First-principles data

At the HSE06 level, a 2D sheet of ZrSSe (remark: doubtful) shows an ionization potential of 6.22 eV.

According to r2SCAN, TiTaSiGe [Pmm2] (under uniaxial strain of +2% in the [010] direction, other dimensions fixed) has a mean distance to the nearest neighbour of 2.620 Å, a shortest distance from Si to its first shell of neighbours of 2.591 Å and a longest distance from Si to its first shell of neighbours of 2.731 Å.

According to PBEsol, Sb2GaP3 [Imm2] (remark: doubtful) has a lattice constant c of 4.144 Å.

According to MACE-MPA-0 (machine-learned potential), Zr3Si3N8 [R3] (-3% biaxial strain parallel to (0001)) has a volume of 11.5 Å³ per atom.

At the GLLB-SC level, a sheet of As4Se3S3 (+4% uniaxial strain along a shortest lattice vector) shows a hole mass (harmonic mean over directions) of 0.662 m_e.

According to rev-vdW-DF2, Fe9PtPd2 [P4/mmm] (+1% biaxial strain in the (001) plane) has a density of states within about 0.4 eV of the Fermi level of 1.184 states/eV per atom, a spin polarisation near the Fermi level of -44.89 % and a largest spin moment on one atom of 2.678 μB.

According to PBE, GaAl2P2As [Imm2] has an energy of formation of -0.52 eV per atom.

At the PET-MAD-S 1.6 (machine-learned potential) level, TaVCN [Pmm2] (under 4 GPa) shows a volume of 9.9 Å³ per atom.

According to PBE, Cr4GaAlC2 [P-6m2] (+1% biaxial strain parallel to (0001)) has a lattice constant a of 2.881 Å, a lattice constant c of 12.53 Å, a density of 6.059 g/cm³, a mean distance to the nearest neighbour of 2.142 Å, a shortest distance from Al to its first shell of neighbours of 2.675 Å and a longest distance from Al to its first shell of neighbours of 2.881 Å.

Experimentally, unstrained NaRhO2 (R-3m) has a volume of 10.75 Å³/atom (diffraction). At the PBE level, O3-NaRhO2 (-0.75% biaxial strain parallel to (0001)) shows a volume of 11.1 Å³ per atom.

At the PBE level, V3Cr2Ga6 [Pmmn] shows a lattice constant a of 5.093 Å, a lattice constant b of 8.409 Å and a lattice constant c of 7.391 Å.

According to HSE06, InBSb2 [P-4m2] has a calculated band gap of 0.00 eV.

According to PBEsol, YGaPSb [Pmm2] (remark: without LO-TO splitting) has a top optical phonon of 299 cm⁻¹.

According to PBE+D3(BJ), HfTe2 [P-3m1] has a volume of 28.6 Å³ per atom.

Experiment gives unstrained Sb2Se2Te (tetradymite type, R-3m) a = 4.105 Å. According to PBE+D3(BJ), Sb2Se2Te [R-3m] (+1% biaxial strain parallel to (0001)) has a lattice constant a of 4.150 Å, a lattice constant c of 28.26 Å, a density of 6.252 g/cm³, a mean distance to the nearest neighbour of 2.890 Å, a shortest distance from Se to its first shell of neighbours of 2.827 Å and a longest distance from Se to its first shell of neighbours of 2.827 Å.

As measured, Mg2GeO4 (spinel, Fd-3m) has an optical gap of 5.1 eV (film, spectroscopic ellipsometry). According to HSE06@PBE, Mg2GeO4 [Fd-3m] (+2% biaxial strain in the (110) plane, other dimensions held) has a calculated smallest direct gap of 4.732 eV.

According to CHGNet 0.3.0 (machine-learned potential), Ba3SnTi2O9 [P4/mmm] (+1% equibiaxial strain in (100), other strain components zero) has an energy relative to the unstrained cell of 3.013 meV/atom and a mean in-plane stress, positive in tension of 3.370 GPa.

At the mBJ level, BaNCTeCl [P21/m] (-1.2% biaxial strain parallel to (100)) (remark: doubtful) shows a hole mass (harmonic mean over directions) of 1.889 m_e.

In the lab, MgTe (F-43m) shows a band gap of 3.6 eV. At the GW (G0W0@PBE) level, MgTe [F-43m] shows a calculated smallest direct gap of 3.578 eV.

According to CHGNet 0.3.0 (machine-learned potential), MgCu3O4 [P-43m] (under 8 GPa) has a volume of 11.2 Å³ per atom.

At the PBEsol level, a 2D sheet of CdNiTiTe4 (strained +1.5% along both in-plane axes) shows a net moment of 0.00 μB per atom.

According to PBE+D3, HgSiO3 [R32] has a volume of 11.0 Å³ per atom.

At the r2SCAN level, Na4ZnPAs [R3m] shows a hole mass (harmonic mean over directions) of 0.810 m_e.

At the PBEsol level, LaBiAl2O6 [P42/mcm] shows a hole mass (harmonic mean over directions) of 1.029 m_e.

According to SCAN, half-Heusler HfNiSi has a volume of 15.6 Å³ per atom.

At the LDA level, VNbS4 [P-6m2] shows a density of states within about 0.2 eV of the Fermi level of 0.894 states/eV per atom, a spin polarisation near the Fermi level of -8.19 % and a largest spin moment on one atom of 0.295 μB.

According to PBEsol, MgZnSe2 [P3m1] has a hole mass (harmonic mean over directions) of 0.375 m_e, a shear modulus (Hill average) of 19.12 GPa, a Young's modulus (Hill average) of 51.41 GPa, an elastic constant C11 of 82.56 GPa and an elastic constant C12 of 43.16 GPa.

At the PBEsol level, wurtzite BeTe ([11-20] axis strained uniaxially by -0.75%) shows an energy relative to the unstrained cell of 0.433 meV/atom and a uniaxial stress, positive in tension of -0.816 GPa.

According to revPBE, KAu5 [P6/mmm] has a density of states within about 0.2 eV of the Fermi level of 0.200 states/eV per atom.

At the PBE level, InAlO3 [R-3] (on the lattice of GaAlO3) shows a mean distance to the nearest neighbour of 1.863 Å and a mean distance from the In site to its 6 nearest neighbours of 2.122 Å.

Experimentally, unstrained Na2SeO4 (Fddd) has a volume of 13.94 Å³/atom (diffraction). At the PET-OMat-S (machine-learned potential) level, Na2SeO4 [Fddd] ([001] axis strained uniaxially by +1.6%) shows a volume of 14.7 Å³ per atom.

In the lab, unstrained ZnO (P63mc) shows a band gap of 3.2 eV (bulk). According to PBE+U, wurtzite ZnO [P63mc] (+0.8% uniaxial strain along [1-100]) has a calculated smallest direct gap of 1.433 eV.